First-principles data

PBEsol run on rhombohedral Cr3Mo3Ge2 (R32) finished: V/N = 13.3 Å³ per atom
PBE+D3(BJ) run on trigonal NbSnS2Se2 (P3m1), pressure: 8 GPa finished: electronic DOS in a window of about ±0.2 eV centered on the Fermi energy = 0.452 states/eV per atom
PBE+D3(BJ) run on WMo2ReS8 (P3m1), +1.5% shear strain between [1-100] and [11-20] finished: theoretical Eg = 0.00 eV
PET-OMat-S (machine-learned potential) run on H2MnFeO4 (Pmc21), -1.5% uniaxial strain along [010], other dimensions held finished: strain energy per atom = 1.073 meV/atom, applied uniaxial stress (σ > 0 for tension) = -2.620 GPa
SevenNet-0 (machine-learned potential) run on GaAlP2 (R3m), -1.5% biaxial strain in the (0001) plane finished: V/N = 20.9 Å³ per atom
PET-MAD-S 1.6+D3(BJ) (machine-learned potential) run on orthorhombic TiSi2O6 (C222), biaxial ε∥ = +1.2%, (100) plane finished: strain energy per atom = 2.012 meV/atom, ⟨σ∥⟩ (tension positive) = 1.785 GPa
PBE+D3(BJ) run on monoclinic W4Se5Te3 (Cm), biaxial ε∥ = +1.6%, (100) plane finished: theoretical Eg = 0.63 eV
PBE run on HfZrGe2O8 (I-4m2), -4.5% biaxial strain in the (001) plane, other dimensions held finished: theoretical Eg = 4.70 eV
WC run on rutile titanium dioxide finished: V/N = 10.3 Å³ per atom; vs observed: volume = 10.39 Å³/atom (300 K, diffraction)
PBE run on SnSiC2 (P-4m2) finished: unit-cell parameter a = 3.327 Å, unit-cell parameter c = 4.762 Å, crystal density = 5.382 g/cm³, average nearest-neighbour interatomic distance = 1.996 Å
PBEsol run on trigonal Al2GaP2As (P3m1) finished: average electron effective mass = 0.33 m_0
PET-MAD-S 1.6+D3(BJ) (machine-learned potential) run on MoSSe (P-3m1) finished: compression modulus = 45 GPa